DFT results

With PBE0, we obtain for BrIPb (F$\bar{4}$3m, No. 216) (at 4 GPa) a calculated smallest direct gap of 4.145 eV.
With DFT (PBE), we obtain for Co (Im-3m) a volume of 11 Å³ per atom. Experimentally, Co (Fm-3m) has a volume of 11.13 Å³/atom (diffraction).
Calculations on Fe$_2$Ni (C2/m, No. 12) (+1% biaxial strain in the (001) plane, other dimensions held) with MEAM (force field) yield a strain energy E$_s$ of 2.647 meV per atom and an average of the two in-plane principal stresses (tension taken as positive) of 3.553 GPa.
Calculations on ordered AlSb$_{0.75}$As$_{0.25}$ (Amm2, No. 38) (-0.8% biaxial strain in the (001) plane) with HSE06 hybrid DFT yield a calculated smallest direct gap of 1.025 eV.